How well do first-principles methods describe SrPd2Ge2 (I4/mmm)?

Superconducting temperature
- calculated, anisotropic Eliashberg theory in PBEsol: 2.8 K
- calculated, r²SCAN: 3.2 K
- calculated, r2SCAN, by Allen and Dynes formula: 3.7 K
- calculated, r2SCAN, by McMillan's formula: 3.6 K
- calculated, isotropic Eliashberg theory in r2SCAN: 3.3 K
- calculated, anisotropic Eliashberg theory in r2SCAN: 3.5 K
- calculated, isotropic Eliashberg theory in PBEsol: 2.6 K
- measured: 3 K (ThCr2Si2 type, polycrystal, onset, magnetic susceptibility)

Band gap
- calculated, GGA-PBEsol: 0.00 eV
- calculated, r2SCAN+SOC: 0.00 eV
- calculated, SCAN: 0.00 eV
- calculated, HSE: 0.00 eV
- calculated, r²SCAN: 0.00 eV
- calculated, LAK: 0.00 eV
- calculated, PW91: 0.00 eV
- calculated, SG4: 0.00 eV
- calculated, DFT-LDA: 0.00 eV
- calculated, RPBE: 0.00 eV
- calculated, WC: 0.00 eV
- calculated, PBEsol+DMFT: 0.00 eV
- calculated, optB88-vdW: 0.00 eV
- calculated, GGA-PBE: 0.00 eV
- measured: 0 eV (ThCr2Si2 type, a metal, no gap)

Lattice constant c
- calculated, GGA-PBE: 10.33 Å
- calculated, r²SCAN: 10.3 Å
- calculated, GGA-PBEsol: 10.24 Å
- measured: 10.127 Å (X-ray diffraction)
- measured: 10.131 Å (ThCr2Si2 type, polycrystal, powder X-ray diffraction)
- measured: 10.065 Å (ThCr2Si2-type body-centered tetragonal, X-ray powder diffraction)